Simulation summary

Cs2MgGe4 (Fddd) by HSE06 => calculated E_gap 1.48 eV
Pb2TiReO6 (I4/m) by r2SCAN => magnetic moment 0.00 μ_B/atom
NaMn4O8 (C2/m), element: Na by r2SCAN => energy above hull after full Na removal 133 meV atom⁻¹
Cs2NiCdH6 (Fm-3m) by r²SCAN+rVV10 => magnetic moment 0.00 μ_B/atom
SrPa2O6 (P3112) by r2SCAN => calculated E_gap 3.17 eV
ThCr2Si2-type SrCo2P2 (I4/mmm), double counting: fixed, kelvin: 600 by PBEsol+DMFT at 600 K with a fixed double counting => magnetic-ion character at the poorer band edge in DMFT, set to 0 if gapless or if a wide band determines the gap 0.0 %
GdRu3B2 (P6/mmm) by r2SCAN => average volume per atom 13.2 Å3/atom; vs expt.: volume = 13.17 Å³/atom (diffraction)
Pd2PtCu (P4/nmm) by r2SCAN => ΔH_f -0.07 eV atom⁻¹